Task: estimate the DFT-HSE06 result for Ga1 In3 P4 (I-42m).
Answer: computed bandgap energy 1.6 eV
Experiment gives In0.75Ga0.25P (P63mc) a band gap of 1.6 eV (nanostructure, 10 K, photoluminescence assigned to band-to-band emission).

Q: What does DFT-HSE06 give for Co1 Cu1 Lu1 P2 (I-4m2) (on the lattice of LaCuCoP2)?
A: The computed bandgap energy is 0.0 eV.

Q: What does DFT-HSE06 give for Co1 H6 La1 (R-3m)?
A: The computed bandgap energy is 3.1 eV.

Q: What does DFT (LDA) give for O6 Pb2 Sc1 Ta1 (I4/m) (at 6 GPa)?
A: The computed bandgap energy is 2.3 eV.

Task: estimate the HSE06+SOC result for Ba2 Ca1 Sb2 (P-3m1).
Answer: computed bandgap energy 0.6 eV

Q: What does DFT-PBEsol give for Ni5CuIn4 (P4/mmm)?
A: The computed bandgap energy is 0.0 eV.

Q: What does WC give for Au4 Ba3 Cd1 Mg3 (Cm)?
A: The computed bandgap energy is 0.0 eV.

Q: What does r2SCANh give for Al5 B2 N8 Sc1 (P3m1)?
A: The computed bandgap energy is 3.3 eV.